Simulation summary

GaN5O14 (space group I-4), P = 1.5 GPa by r2SCAN+D3(BJ) -> volume 11 Å³ per atom [experimental value: GaN5O14 (C2) at ambient pressure: volume 12.78 Å³/atom (173 K, diffraction)]
InGa3N2As2 (space group Pm), biaxial ε_∥ = +2.25%, (001) plane by DFT (PBEsol) -> density of states within about 0.2 eV of the Fermi level 0.106 states/eV per atom, energy relative to the unstrained cell 9.555 meV/atom, mean in-plane stress, positive in tension 3.877 GPa